Task: estimate the DFT-PBEsol result for Nb₈Mn (No. 139).
Answer: volume per atom 16.7 A^3/atom

In the lab, MgTe2 (Pa-3) shows a volume of 28.89 Å³/atom (diffraction).
Q: What does DFT (LDA) give for MgTe₂ (No. 58)?
A: The volume per atom is 28.7 A^3/atom.

Experimentally, OsO4 (C2) at ambient pressure has a volume of 16.43 Å³/atom (diffraction).
Task: estimate the SCAN+rVV10 result for OsO₄ (No. 121) (pressure: 8 GPa).
Answer: volume per atom 12.0 A^3/atom

Experiment gives CdS (P63mc) at ambient pressure a volume of 25.12 Å³/atom (diffraction).
Q: What does DFT-r2SCAN give for wurtzite CdS (P63mc) (at 3 GPa)?
A: The volume per atom is 24.4 A^3/atom.

Task: estimate the r2SCAN+D3(BJ) result for BaSrScSbO₆ (No. 216).
Answer: volume per atom 13.4 A^3/atom

Q: What does rVV10 give for Sn₂SiS₂Se₄ (No. 156)?
A: The volume per atom is 24.3 A^3/atom.

Q: What does MS-B86bl give for ZrPd₂P₂ (No. 164)?
A: The volume per atom is 16.4 A^3/atom.

Q: What does DFT-HSE06 give for CdCo₂P₂ (No. 139)?
A: The volume per atom is 12.9 A^3/atom.